Computed values

HfZn (space group Pm-3m, #221)
functional: DFT-r2SCAN
average volume per atom: 17.6 Å³ per atom

portlandite (Ca(OH)2)
functional: optB86b-vdW
average volume per atom: 10.7 Å³ per atom
measured: volume = 10.97 Å³/atom (298 K, diffraction)

In2Ga3As3S3 (space group Pmm2, #25)
functional: DFT-HSE06
average volume per atom: 25.2 Å³ per atom

NaIr2Ga2 (space group P4/nmm, #129)
functional: DFT-r2SCAN
average volume per atom: 17.7 Å³ per atom

Sc3Al5O12 (space group Ia-3d)
functional: HSE06+D3
average volume per atom: 9.7 Å³ per atom

Tl2BaTe2 (space group R-3m)
functional: r2SCAN+rVV10
average volume per atom: 38.2 Å³ per atom

Zn3Cr3O8 (space group R-3m, #166)
functional: DFT-r2SCAN
average volume per atom: 10.4 Å³ per atom

PbZrS3 (space group Pnma, #62)
functional: HSE06+D3
average volume per atom: 22.5 Å³ per atom
measured: volume = 23.63 Å³/atom (diffraction)

PbHgS (space group Cmme, #67)
functional: r2SCAN+rVV10
average volume per atom: 26.4 Å³ per atom

MgMo2O6 (space group P21/c)
functional: DFT-HSE06
average volume per atom: 11.1 Å³ per atom

GeSi3Te4 (space group R3m, #160)
functional: r2SCAN+rVV10
average volume per atom: 25.5 Å³ per atom

Ba4SI3 (space group R-3m, #166)
functional: r2SCAN+rVV10
average volume per atom: 38.9 Å³ per atom

Sr2Mn2O5 (space group Pbam, #55)
functional: DFT-r2SCAN
average volume per atom: 12.5 Å³ per atom
measured: volume = 12.58 Å³/atom (diffraction)

Ca5Au2 (space group C2/c)
functional: r2SCAN+rVV10
average volume per atom: 31.2 Å³ per atom
measured: volume = 31.50 Å³/atom (diffraction)

Sc5Bi4Te (space group I4/m, #87)
functional: DFT-PBEsol
average volume per atom: 25.8 Å³ per atom

BiInO3 (space group Pcca, #54)
functional: DFT-HSE06
average volume per atom: 15.8 Å³ per atom
measured: BiInO3 (Pna21): volume = 13.99 Å³/atom (diffraction)

Mg2HgZn2Se5 (space group I-4m2, #119)
functional: DFT-r2SCAN
average volume per atom: 25.4 Å³ per atom

Lu2AsTe (space group R-3m, #166)
functional: DFT-r2SCAN
average volume per atom: 25.2 Å³ per atom

AgIn2SbTe2 (space group I-4m2, #119)
functional: DFT-r2SCAN
average volume per atom: 34.5 Å³ per atom

Zn3CoFe8O16 (space group R3m, #160)
functional: r2SCAN+U
average volume per atom: 10.7 Å³ per atom

G-phase Ta6Co16Ge7
functional: DFT-r2SCAN
average volume per atom: 12.5 Å³ per atom

K2C2O4 (space group Pbam, #55)
functional: DFT-r2SCAN
average volume per atom: 14.2 Å³ per atom
measured: volume = 14.35 Å³/atom (diffraction)

Li2SrSiS4 (space group I-42m, #121)
functional: r2SCAN+rVV10
average volume per atom: 20.2 Å³ per atom

Zn3In2Te6 (space group C2, #5)
functional: DFT-r2SCAN
average volume per atom: 32.3 Å³ per atom